DFT results

## C38-type MnAlGe
r²SCAN results
volume per atom: 14.8 A^3/atom
measured: volume = 15.15 Å³/atom (diffraction)

## Ca2CdAs2 (space group Cm)
r²SCAN results
volume per atom: 25.0 A^3/atom
measured: volume = 25.00 Å³/atom (296 K, diffraction)

## C16 Zr2Fe
r²SCAN results
volume per atom: 19.0 A^3/atom
measured: volume = 19.01 Å³/atom (diffraction)

## Fe10AlB3 (space group Fm-3m)
r²SCAN results
volume per atom: 10.8 A^3/atom

## Cu3FeS4 (space group I-42m, no. 121)
r²SCAN results
volume per atom: 17.6 A^3/atom

## SrGa2As2O7 (space group Pnma, no. 62)
r²SCAN results
volume per atom: 15.9 A^3/atom

## Co4Rh4Si (space group I4/mmm, no. 139)
r²SCAN results
volume per atom: 12.6 A^3/atom

## ZrFe6Ge6 (space group P6/mmm, no. 191)
r²SCAN results
volume per atom: 13.9 A^3/atom
measured: volume = 13.59 Å³/atom (diffraction)